{"formula": "niobium tungsten molybdenum selenide (Nb2WMoSe8)", "sg": "Pmm2", "case": "neutral tungsten self-interstitial (W_i), 24-atom host supercell, chemical potentials taken from the elemental phases", "xc": "DFT-LDA", "remark": "doubtful: it includes the strain energy of another functional's geometry", "energy of formation [eV]": 1.5}
{"formula": "shandite Co3S2Sn2", "xc": "DFT (PBEsol)", "largest local spin magnetic moment μ_spin [μ_B]": 0.336, "experiment": "ordered moment = 0.33 μB (rhombohedral shandite, single crystal, for Co, 10 K, SQUID hysteresis loop)"}
{"formula": "MnS", "sg": "R-3m", "case": "N substituting for S, 1 in 14", "xc": "DFT (PBEsol)", "lattice constant a [Å]": 3.513, "cell parameter along the c axis [Å]": 8.506, "average distance from the dopant site to its 6 nearest neighbors [Å]": 2.031, "relative change in mean atomic volume [%]": -5.006}
{"formula": "yttrium scandium indium nitride (YSc3InN5)", "sg": "I4mm", "case": "(110)-oriented surface, thickness t = 6.9 Å", "xc": "HSE06+D3(BJ)", "IP [eV]": 4.0}
{"formula": "C49 titanium disilicide (001) surface", "case": "thickness t = 8.9 Å", "xc": "DFT (PBEsol)", "DOS within ~0.2 eV of EF [states/eV per atom]": 0.360}
{"formula": "sodium yttrium tetrafluoride", "case": "(11-20) film, film thickness ~8 Å, {110}-oriented with respect to the parent cubic axes, Tl in place of the outermost Y", "xc": "DFT (PBE)", "electron affinity [eV]": 4.1}
{"formula": "HfZrS4", "sg": "C2/m", "case": "sheet, 1 layer", "xc": "rev-vdW-DF2", "cleaving energy [J/m²]": 0.3}
{"formula": "ordered Hg0.5Zn0.5Te (11-20) surface", "sg": "R3m", "case": "thickness t = 8.9 Å", "xc": "RPBE", "surface energy [J/m²]": 0.2}
{"formula": "Fe-Pt-Ni compound FePt2Ni", "sg": "Pmmm", "xc": "DFT-LDA", "DOS within ~0.2 eV of EF [states/eV per atom]": 1.218, "average Fermi velocity [10⁵ m/s]": 2.984, "degree of spin polarisation around EF [%]": -9.16, "largest local spin magnetic moment μ_spin [μ_B]": 2.821}
{"formula": "ordered Sc0.5Al0.5N (11-20) surface", "sg": "R3m", "case": "thickness t = 9.8 Å", "xc": "r2SCAN meta-GGA", "IP [eV]": 4.3}
{"formula": "Ru-Pt-Ni-Al compound Ru2Pt2NiAl5", "sg": "P4mm", "case": "neutral vacant aluminum site (Va_Al) (next to 6 Al, 4 Pt and 4 Ru), simulation box of 40 atoms", "xc": "DFT (PBE)", "DOS within ~0.4 eV of EF [states/eV per atom]": 0.497}
{"formula": "Rh-Cu-Ag compound RhCuAg2", "sg": "Cmmm", "xc": "DFT-LDA", "calculated E_gap [eV]": 0.0}